DFT results

orthorhombic Sr2Si(010) surface (Pnma), 10.3 Å thick film by PET-OMAD-S (machine-learned potential) → E_surf 0.57 J m-2
hexagonal close-packed Na(0001) surface, 15.5 Å thick film by RPBE (remark: doubtful: it includes the strain energy of another functional's geometry) → E_surf 0.20 J m-2 [experimental value: Na (bcc, Im-3m): mean surface energy = 0.273 J/m² (polycrystal, ultrasonic measurement)]
La2O2Se(11-20) surface (P-3m1), 8.1 Å thick film by HSE06@PBE → calculated E_gap 3.32 eV
CoLaSi(100) surface (P4/nmm), 6.1 Å thick film by vdW-DF-C09 (remark: doubtful: it includes the strain energy of another functional's geometry) → E_surf 1.61 J m-2
InGa5P6 (Cm) by MACE-MPA-0 (machine-learned potential) → cell volume per atom 21.8 Å³/atom
Li4MgHg3 (Im-3m) by r2SCAN meta-GGA → cell volume per atom 17.9 Å³/atom
Si2N2O (Cmc2_1) by DFT (PBE) (remark: doubtful: it includes the strain energy of another functional's geometry) → formation energy from the elements -1.58 eV per atom [experimental value: formation enthalpy = -888 kJ/mol, or -1.84 eV/atom (powder, 298.15 K, Knudsen-cell mass spectrometry)]
AlInSbAs (Pmm2) by PET-OMat-S (machine-learned potential) → cell volume per atom 29.7 Å³/atom
Li(110) surface (Im-3m), 9.7 Å thick film by r2SCAN meta-GGA → work function φ 3.26 eV [experimental value: Li (bcc, Im-3m): work function = 2.9 eV (polycrystal, field emission)]
NiVSi(110) surface (F-43m), 5.7 Å thick film by DFT (PBEsol) → E_surf 2.23 J m-2
Ga2SeS (P-6m2), neutral sulfur on the selenium site, cell size N_atoms = 72 by PBE+D3(BJ) → calculated largest Eg near the Fermi energy 1.002 eV, calculated HOMO-LUMO energy gap ΔEHL 1.002 eV
ZnPd, film, in (101) orientation,, around 9 Å in thickness by DFT-LDA → work function φ 4.76 eV
Al2LiNaSe4 (C222_1) by r2SCAN+rVV10 (remark: doubtful: it includes the strain energy of another functional's geometry) → formation energy from the elements -1.18 eV per atom
Si5Ge2Sn3 (R3m) by GFN1-xTB (tight binding) → isotropic shear modulus μ (Hill approximation) 26.56 GPa, Young's modulus E in the Hill approximation 70.45 GPa, C11 102.5 GPa, C12 47.98 GPa, C13 45.95 GPa, C33 126.0 GPa
Pd6GeSi2(10-10) surface (P-62m), 22.7 Å thick film by optB88-vdW → DOS within ~0.2 eV of EF 0.216 states/eV per atom
RbCs (P4/mmm), neutral rubidium-site vacancy, in the cesium-rich limit, using a cell of 32 atoms by DFT (PBE) → E_f 0.21 eV
NbHf2N3(001) surface (Immm), 4.7 Å thick film by SevenNet-0 (machine-learned potential) → E_surf 2.42 J m-2
Ni8GeSi7 (Cm) by DFT (PBEsol) → DOS within ~0.4 eV of EF 0.280 states/eV per atom
IrTe2 (P-3m1), (10-10) surface, 10.2 Å film by DFT (PBE) → DOS within ~0.2 eV of EF 0.530 states/eV per atom
NbTa2C3(10-10) surface (P-3m1), 8.2 Å thick film by r2SCAN meta-GGA → DOS within ~0.2 eV of EF 0.317 states/eV per atom
Mg2HgZnO4 (Pmmm), under +1% of biaxial strain in the (100) plane by r2SCAN meta-GGA → DOS within ~0.4 eV of EF 0.073 states/eV per atom
ilmenite SnMgO3 by DFT (PBEsol) → cell volume per atom 11.4 Å³/atom
TiZr2HfO8 (I-4), neutral zirconium-site vacancy (4-fold site), cell size N_atoms = 24 by HSE03 → calculated largest Eg near the Fermi energy 4.769 eV, calculated HOMO-LUMO energy gap ΔEHL 4.769 eV
Pb2SeTe (R-3m) by DFT (PBE) (remark: doubtful: it includes the strain energy of another functional's geometry) → formation energy from the elements -0.46 eV per atom
Al2In3P2As3 (Cm) by DFT (PBEsol) → lowest q = 0 optical phonon frequency ν_opt (minus sign if imaginary) 52.80 cm^-1
anti-NiAs-type NbN(10-10) surface, 10.2 Å thick film by DFT (PBEsol) → work function φ 3.77 eV [experimental value: NbN (phase not stated): work function = 3.92 eV]
Al by rVV10 → DOS within ~0.4 eV of EF 0.400 states/eV per atom
WBaO4(110) surface (I4_1/amd), 8.5 Å thick film by HSE06@PBE → calculated E_gap 6.09 eV
3R-AlAgO2 by DFT (PBEsol) → unit cell dimension a 2.882 angstrom, c 18.27 angstrom, ρ 6.324 g/cm^3, average nearest-neighbour interatomic distance 1.962 angstrom, avg. distance from Al to its 6 NNs 1.920 angstrom [experimental value: a = 2.89, c = 18.27 Å (3-layer polytype, powder)]
AlAgCo4Ti2(100) surface (Cmmm), 9.1 Å thick film by DFT (PBEsol) → E_surf 2.47 J m-2
Ga3InAl4N8 (P-4) by DFT (PBE) → In5Ga3N8–Al5Ga3N8 mixing energy (P-4 endmembers as reference) 15.95 meV/atom
NiFe2(100) surface (C2/m), 6.1 Å thick film by DFT (PBE) → net spin moment 2.03 μB/atom